Calculations on a neutral vacancy on the O sublattice (3-fold site) in InGaAl2O6 (indium gallium aluminum oxide) in R3, No. 146 (supercell size: 40 atoms) with GGA-PBEsol yield a calculated widest gap near the Fermi level of 2.399 eV and a calculated gap between filled and empty levels of 2.399 eV.

With PBE+D3(BJ), we obtain for a sheet of WMoSe4 in Pmma (3 layers) a calculated band gap of 0.95 eV. Experiment gives Mo0.5W0.5Se2 (monolayer, P63/mmc) an optical gap of 1.63 eV (monolayer, 12 K, photoluminescence).